{"formula": "In6AlN7", "sg": "I-4m2", "xc": "LDA", "theoretical density [g/cm^3]": 6.738, "mean NN distance [Å]": 2.091, "length of lattice vector a [Å]": 3.433, "c-axis length [Å]": 34.05, "mean distance between the nitrogen site and the 4 closest atoms [Å]": 2.106}
{"formula": "PbGeSi14", "sg": "P-42m, No. 111", "xc": "MACE-MPA-0 (machine-learned potential)", "single-crystal elastic constant C44 [GPa]": 49.53}
{"formula": "GeSiO4", "sg": "Cmmm", "case": "+0.75% biaxial strain in the (001) plane", "xc": "PBE", "remark": "without LO-TO splitting", "ω_max(Γ) [cm^-1]": 840}
{"formula": "Sn2SiGeO8", "sg": "P1", "case": "+0.8% biaxial strain in the (010) plane", "xc": "PBE0", "calculated smallest direct gap [eV]": 5.008}
{"formula": "Li8S3O", "sg": "Pm-3m, No. 221", "xc": "HSE06@PBE", "calculated smallest direct gap [eV]": 4.060}
{"formula": "LiHN2O6", "sg": "R32, No. 155", "xc": "PBE+D3(BJ)", "ΔEf [eV per atom]": 0.89}
{"formula": "Ti3NiO6", "sg": "R3", "xc": "LDA", "remark": "doubtful: it includes the strain energy of another functional's geometry", "ΔEf [eV per atom]": -2.95}
{"formula": "TaSbCl", "sg": "P3m1, No. 156", "xc": "PBE+D3(BJ)", "DOS within ~0.2 eV of EF [states/eV per atom]": 0.427, "average Fermi velocity [10⁵ m/s]": 5.290}
{"formula": "Ge3SSeTe", "sg": "Cm, No. 8", "case": "+0.8% uniaxial strain parallel to [001]", "xc": "PET-OMAD-S (machine-learned potential)", "mean atomic volume [Å³/atom]": 23.2}
{"formula": "L10 PtZn", "case": "(001)-plane biaxial strain: -2%", "xc": "PBE", "DOS within ~0.2 eV of EF [states/eV per atom]": 0.243, "average Fermi velocity [10⁵ m/s]": 11.00, "strain energy Es [meV per atom]": 6.524, "average in-plane normal stress (+ tensile, − compressive) [GPa]": -4.107}
{"formula": "HfZr2Se6", "sg": "C2/m, No. 12", "xc": "PBE+D3(BJ)", "ΔEf [eV per atom]": -1.34}
{"formula": "LuSi2TaO8", "sg": "I-4m2", "xc": "HSEsol", "calculated VBM–CBM gap [eV]": 5.22}
{"formula": "Zr2SnMoS8", "sg": "P2/m, No. 10", "xc": "LDA", "remark": "doubtful: it includes the strain energy of another functional's geometry", "ΔEf [eV per atom]": -1.11}
{"formula": "CdZnSSe", "sg": "P3m1, No. 156", "case": "keeping the HgZnSSe lattice", "xc": "LDA", "electron effective mass m* [m0]": 0.08}
{"formula": "ScGaO3", "sg": "R3c, No. 161", "case": "(0001)-plane biaxial strain: -1%", "xc": "PBE", "strain perpendicular to the (0001) plane [%]": 0.845}
{"formula": "NaAlSi", "sg": "P4/nmm, No. 129", "case": "(110)-plane biaxial strain: -0.5%", "xc": "PBE", "length of lattice vector a [Å]": 4.131, "c-axis length [Å]": 7.312, "theoretical density [g/cm^3]": 2.078, "mean NN distance [Å]": 2.754, "shortest center-to-vertex distance in the Si coordination polyhedron [Å]": 2.572, "distance from silicon to the furthest atom in its first coordination sphere [Å]": 2.572, "experimental value": "unstrained NaAlSi (P4/nmm): a = 4.135, c = 7.379 Å (diffraction)"}
{"formula": "B3N2P", "sg": "Imm2, No. 44", "xc": "LDA", "length of lattice vector a [Å]": 2.755, "unit cell dimension b [Å]": 8.348, "c-axis length [Å]": 3.918, "theoretical density [g/cm^3]": 3.370, "mean NN distance [Å]": 1.631}
{"formula": "Sr2Ca2Bi2O", "sg": "Imm2, No. 44", "xc": "PBEsol", "B0 [GPa]": 39}
{"formula": "tetragonal barium titanate", "case": "-0.5% uniaxial strain parallel to [100]", "xc": "optB86b-vdW", "remark": "doubtful", "directionally averaged hole effective mass (harmonic mean) [m0]": 1.237}
{"formula": "Fe2BiAsO6", "sg": "R3, No. 146", "xc": "PET-OMat-S (machine-learned potential)", "lowest optical phonon frequency at Γ (imaginary shown as negative) [cm^-1]": 66.73}
{"formula": "MnFeTi2O6", "sg": "R3, No. 146", "xc": "r2SCAN", "remark": "not the ground state", "highest spin magnetic moment among all atomic sites [μB]": 4.422}
{"formula": "SbScSe2Te", "sg": "R3m", "xc": "r2SCAN+D3(BJ)-ATM", "remark": "doubtful", "electron effective mass m* [m0]": 0.54}
{"formula": "Mn2P2S3Se3", "sg": "R3, No. 146", "case": "under biaxial strain of +1% in the (0001) plane, other dimensions fixed", "xc": "vdW-DF-cx", "magnetic moment [μ_B/atom]": 0.00}
{"formula": "SnSi2GeO8", "sg": "C2, No. 5", "xc": "rSCAN", "remark": "doubtful: it includes the strain energy of another functional's geometry", "ΔEf [eV per atom]": -2.26}
{"formula": "Zr2HfCN2", "sg": "P3m1", "xc": "PBE", "DOS within ~0.4 eV of EF [states/eV per atom]": 0.287}
{"formula": "RbAgS", "sg": "P4/nmm, No. 129", "xc": "PBEsol+D3(BJ)", "ΔEf [eV per atom]": -0.71}
{"formula": "Zn2BiNbN4", "sg": "Pm, No. 6", "case": "(010)-plane biaxial strain: +1.5%", "xc": "PBEsol", "strain energy Es [meV per atom]": 3.936, "average in-plane normal stress (+ tensile, − compressive) [GPa]": 3.395}
{"formula": "TaVRe", "sg": "Imma, No. 74", "xc": "PET-OMAD-S (machine-learned potential)", "mean atomic volume [Å³/atom]": 15.3}
{"formula": "Ni2PAsS2", "sg": "P21, No. 4", "case": "under biaxial strain of +2% in the (001) plane, other dimensions fixed", "xc": "PET-OMat-S (machine-learned potential)", "strain energy Es [meV per atom]": 8.637, "average in-plane normal stress (+ tensile, − compressive) [GPa]": 4.446}
{"formula": "Lu5Sn3", "sg": "P63/mcm, No. 193", "xc": "PBEsol", "mean atomic volume [Å³/atom]": 25.4}
{"formula": "TiMo", "sg": "Pm-3m, No. 221", "xc": "EAM (force field)", "aggregate compressional wave velocity VP [km s⁻¹]": 6.327, "vt (polycrystal) [km s⁻¹]": 3.425, "Debye temperature (elastic) [K]": 448.1}
{"formula": "cubic rhenium trioxide", "case": "+2% uniaxial strain parallel to [001]", "xc": "PBEsol", "remark": "without LO-TO splitting", "ω_max(Γ) [cm^-1]": 716}